DFT results

r2SCAN run on Co₂C (dicobalt carbide) in No. 58, +2.4% [100] uniaxial strain finished: average volume per atom = 8.9 A^3/atom [lab value: unstrained Co2C (Pnnm): volume = 9.38 Å³/atom (diffraction)]
r2SCAN run on Heusler MnCo2Si in Fm-3m, +0.5% biaxial strain in the (001) plane finished: average volume per atom = 10.9 A^3/atom [lab value: unstrained MnCo2Si (Fm-3m): volume = 11.09 Å³/atom (diffraction)]
HSE06 run on Al₃Ir in No. 13 finished: calculated bandgap = 0.00 eV
HSE06 run on Al₄Cu₂NiCoPt₂ in No. 8 finished: formation energy from the elements = -0.45 eV atom⁻¹
HSE06 run on Ga₃Sr₃Ge₂SbO₁₄ in No. 150, (0001) biaxial strain, ε = -1.5% finished: calculated direct band gap = 5.221 eV
PET-OMat-S (machine-learned potential) run on SnCoFe₄ in No. 123 finished: ω_max(Γ) of the simulation cell = 284.6 1/cm
PET-MAD-S 1.6 (machine-learned potential) run on InLiP in No. 164 finished: C44 = 32.58 GPa, νH = 0.227, polycrystalline longitudinal sound velocity = 4.875 km/s, transverse sound velocity vt of the polycrystalline aggregate = 2.897 km/s, θD from the mean sound velocity = 346.4 K
PBEsol run on Mg₂Ti₃ in No. 166, (0001) biaxial strain, ε = -0.8% finished: calculated bandgap = 0.00 eV
PET-OMat-S (machine-learned potential) run on scheelite-type BaWO4 in I41/a, at 4.5 GPa finished: average volume per atom = 16.5 A^3/atom
HSE06 run on Ge₂BiSbSe₅ in No. 8, -1% [100] uniaxial strain finished: calculated direct band gap = 0.518 eV, strain energy = 0.445 meV per atom, σ_uniaxial (tensile > 0) = -0.504 GPa
AM05 run on Mg2SiGeSb4 in I-4 finished: calculated bandgap = 0.55 eV
PET-OMAD-S (machine-learned potential) run on NbTa in No. 227 finished: shear modulus (VRH average) = 21.73 GPa, Young's modulus (Voigt–Reuss–Hill average) = 62.37 GPa, C11 = 194.7 GPa, C12 = 143.9 GPa, C44 = 19.58 GPa, νH = 0.435
SevenNet-l3i5 (machine-learned potential) run on Co₂BaSi₂ in No. 139 finished: formation energy from the elements = -0.49 eV atom⁻¹
HSE06+D3 run on AuS (gold monosulfide) in No. 12, (100) biaxial strain, ε∥ = -2.25%, ε⊥ = 0 finished: mean distance to the closest neighbouring atom = 2.303 Å, shortest center-to-vertex distance in the Au coordination polyhedron = 2.290 Å, maximum first-shell bond length around gold = 2.341 Å
HSE06 run on LuSc3N2O3 in Cm finished: calculated bandgap = 2.95 eV
HSE06 run on FeVSb in No. 194, +1.5% [11̄00] uniaxial strain finished: calculated bandgap = 0.00 eV
PBEsol run on Zr3Sc3Ru2Rh4 in I4/mmm finished: average volume per atom = 16.6 A^3/atom
DD-RSH-CAM run on GaSc₆N₇ in No. 139 finished: calculated bandgap = 1.22 eV
r2SCAN run on SnMg₄Ge₃N₈ in No. 1 finished: Sn–neighbour distance averaged over the 4 closest atoms = 2.050 Å
HSE06 run on PtPd₂Cs₂Se₄ in No. 69, (010) biaxial strain, ε = -0.75% finished: calculated direct band gap = 2.069 eV
PBEsol run on Ag₅CuHf₆ in No. 35 finished: compression modulus = 133 GPa
HSE06 run on Ti₂N₂Se in No. 164, in the Hf₂N₂Se lattice finished: density of states within about 0.2 eV of the Fermi energy = 0.118 states/eV per atom
LDA run on InSc₇N₈ in No. 123 (remark: doubtful: it includes the strain energy of another functional's geometry) finished: formation energy from the elements = -2.01 eV atom⁻¹
HSE06+D3(BJ) run on Pb₂ZnMgBr₈ in No. 12, -4.5% [010] uniaxial strain finished: average volume per atom = 28.7 A^3/atom